Sr3Cr2O8 in R-3m / BLYP / volume 14.8 Å³ per atom [observed: volume 13.89 Å³/atom (diffraction)]
rock-salt LiCl / r2SCAN+D4 / static permittivity 11.6 [observed: static permittivity 11.05 (static)]
zircon-type ScPO4 in I41/amd / B3LYP / highest phonon at Γ with LO-TO splitting 1196 cm⁻¹
corundum-type Co4Nb2O9 / r2SCAN+D4 / volume 10.7 Å³ per atom [observed: volume 10.93 Å³/atom (297 K, diffraction)]